First-principles data

Formula, Symmetry, System, Method, Remark, Volume [Å³/atom], measured
GeSi2C2Sn, I-4m2, -, PET-OMat-S (machine-learned potential), -, 15.7, -
L12-ordered Fe₃Pt, -, -3% biaxial strain in the (111) plane, DFT (LDA), doubtful, 10.5, unstrained Fe3Pt (Pm-3m): volume = 14.49 Å³/atom (diffraction)